r2SCAN meta-GGA gives ScNbFe4 (F-43m, No. 216) an average volume per atom of 14.1 A^3/atom.
r2SCAN meta-GGA predicts that Y2CTe (R-3m) has an average volume per atom of 22.4 A^3/atom.
r2SCAN meta-GGA gives Zr3C2 (R-3m, No. 166) an average volume per atom of 15.7 A^3/atom.
In the lab, LuRh (Pm-3m) shows a volume of 18.50 Å³/atom (diffraction). r2SCAN meta-GGA predicts that LuRh (Pm-3m, No. 221) has an average volume per atom of 18.5 A^3/atom.
r2SCAN meta-GGA predicts that MnCo5Ge2 (I4/mmm, No. 139) has an average volume per atom of 11.7 A^3/atom.
r2SCAN meta-GGA predicts that SrMg4In8 (I4/mmm, No. 139) has an average volume per atom of 25.2 A^3/atom.
As measured, Sc5Pb3 (P63/mcm) has a volume of 23.90 Å³/atom (diffraction). r²SCAN+rVV10 gives Sc5Pb3 (P63/mcm) (no spin) an average volume per atom of 24.0 A^3/atom.
r2SCAN meta-GGA predicts that Ta2MoRe (Fm-3m, No. 225) has an average volume per atom of 16.4 A^3/atom.
r²SCAN+rVV10 predicts that AgCuZrTe3 (C2/m, No. 12) has an average volume per atom of 26.6 A^3/atom.
r2SCAN meta-GGA gives CuZn15Hf16O48 (P1, No. 1) an average volume per atom of 11.7 A^3/atom.
r2SCAN meta-GGA gives L12 Pd3Au (Pm-3m, No. 221) an average volume per atom of 15.6 A^3/atom.
HSE06 hybrid DFT predicts that LHO (P2_1, No. 4) has an average volume per atom of 14.3 A^3/atom.
In experiments on AlN (P63mc), the volume is 10.43 Å³/atom (diffraction). GGA-PBEsol predicts that aluminium nitride has an average volume per atom of 10.5 A^3/atom.
r2SCAN meta-GGA gives Mo2Ni6P3 (Pmmn, No. 59) an average volume per atom of 11.5 A^3/atom.
r²SCAN+U predicts that MgNb8Mo7O32 (Cm, No. 8) has an average volume per atom of 11.9 A^3/atom.
In the lab, K2UF6 (P-62m) shows a volume of 15.49 Å³/atom (diffraction). r²SCAN+rVV10 predicts that K2UF6 (P-62m) has an average volume per atom of 15.0 A^3/atom.